Calculated properties

1. TlSbTe<sub>2</sub> (R-3m, No. 166): HSE06@PBE computed band gap 0.40 eV
2. Na2AgBi3S6 (C2/m), +0.5% biaxial strain in the (001) plane: DFT-PBE maximum distance from Na to its first-shell neighbors 2.960 Å, (001) out-of-plane strain -0.558 %
3. Pb<sub>2</sub>ZrTiO<sub>6</sub> (I4mm, No. 107): WC (remark: doubtful: it includes the strain energy of another functional's geometry) energy per atom referenced to the P4/mmm structure -40.20 meV per atom
4. Sn2Se3S (R-3m): MACE-MPA-0 (machine-learned potential) lowest zone-center optical phonon frequency (negative if imaginary) 49.37 cm⁻¹
5. Sn<sub>3</sub>S<sub>2</sub>Se (Immm, No. 71), (100) biaxial strain, ε = -2%: DFT-PBEsol volume 23.9 Å^3/atom
6. AgBr, two-dimensional crystal: DFT-PBEsol E<sub>vac</sub> − E<sub>CBM</sub> 4.56 eV
7. Al3O4 (Imma): MACE-MPA-0 (machine-learned potential) (remark: doubtful: it relaxed to a cell whose proportions differ from the given one's by over 8%) B<sub>0</sub> 165 GPa
8. GeSiN<sub>2</sub>O (Cm, No. 8), +1.5% axial strain along [100] at fixed cross-section: DFT-PBEsol mean nearest-neighbour distance 1.724 Å, distance from nitrogen to the closest atom in its first coordination shell 1.725 Å, maximum distance from N to its first-shell neighbors 1.850 Å
9. Nb<sub>2</sub>AsP (Imm2, No. 44), uniaxial strain ε = -1% along [100]: DFT (LDA) (remark: doubtful) near-Fermi-level density of states (DOS, window half-width ≈ 0.2 eV) 0.190 states/eV per atom
10. TaHf<sub>5</sub> (P-62m, No. 189), constrained to the ScHf<sub>5</sub> lattice: DFT-PBEsol near-Fermi-level density of states (DOS, window half-width ≈ 0.2 eV) 1.175 states/eV per atom
11. CdHgSSe (P3m1, No. 156), (0001) biaxial strain, ε = -1%: Stillinger-Weber (force field) (remark: without LO-TO splitting) highest optical phonon frequency at Γ 348 cm⁻¹
12. Na2ZnTe2 (P21/c): HSE06@PBE computed direct band gap 2.432 eV
13. In<sub>2</sub>PSb (P3m1, No. 156), uniaxial strain ε = +1.5% along [0001]: DFT (LDA) volume 29.4 Å^3/atom
14. zinc-blende GaAs (F-43m): DFT-r2SCAN volume 22.8 Å^3/atom [measured: volume 22.59 Å³/atom (diffraction)]
15. spinel ZnGa<sub>2</sub>O<sub>4</sub> (Fd-3m, No. 227), uniaxial strain ε = +3% along [111]: MACE-MPA-0 (machine-learned potential) E<sub>strain</sub> 7.515 meV per atom, uniaxial stress σ (positive in tension) 7.489 GPa
16. SnSi<sub>3</sub>O<sub>8</sub> (C2/m, No. 12): DFT (LDA) volume 8.7 Å^3/atom